DFT results

When InGaAl4B2P8 (Pm, #6) is calculated with GFN1-xTB (tight binding), the vL (polycrystal) is 6.719 km/s, the vt (polycrystal) is 3.623 km/s and the θD^el is 446.7 K.

We ran DFT (r2SCAN) on a TlBS3(010) slab (P2_1/c, #14) (t_film = 5.9 Å) and found that its EA is 2.42 eV.

We ran DFT (r2SCAN) on a LaRu2P2(101) slab (I4/mmm, #139) (t_film = 7.5 Å) and found that its calculated Eg is 0.00 eV. As measured, bulk LaRu2P2 (I4/mmm) has a band gap of 0 eV (a metal, no gap).

When a neutral cadmium-on-magnesium antisite in MgCdZn2O4 (Pm, #6) (simulation box of 32 atoms) is calculated with DFT (r2SCAN), the mean outward relaxation of the nearest neighbours around the defect is 0.203 Å and the displacement d_max of the most displaced host atom is 0.226 Å.

We ran rev-vdW-DF2 on a thin (311)-oriented layer of Au (about 9 Å thick, with silver in place of the outermost gold) and found that its DOS near EF (about ±0.2 eV) is 0.320 states/eV per atom.

We ran SevenNet-l3i5 (machine-learned potential) on a PtAl(110) slab (P4/mmm, #123) (t_film = 13.7 Å) and found that its surface energy σ is 1.02 J/m2.

We ran DFT-PBE on a neutral zinc-on-silicon antisite in ilmenite-type ZnSiO3 (simulation box of 40 atoms) and found that its cell spin magnetic moment is 2 μB and its highest spin magnetic moment among all atomic sites is 0.214 μB.

We ran optB86b-vdW on TiTaNbC3 (P3m1, #156) and found that its DOS near EF (about ±0.4 eV) is 0.336 states/eV per atom.

When the (001) face of aurostibite (AuSb2) (t_film = 10.2 Å) is calculated with revPBE, the DOS near EF (about ±0.2 eV) is 0.383 states/eV per atom.

We ran DFT (r2SCAN) on a germanium atom occupying a silicon lattice site in Co3NiSi8 (Pm-3m, #221) (1 in every 16 substituted) (remark: doubtful: it includes the strain energy of another functional's geometry) and found that its energy of substitution is 0.74 eV.

We ran revPBE on a 2D form of WMoSO3 (remark: doubtful) and found that its ionization potential is 5.04 eV.

We ran DFT-PBEsol on a Cd2AsCl(11-20) slab (R3m, #160) (t_film = 4.4 Å) and found that its surface energy σ is 0.15 J/m2.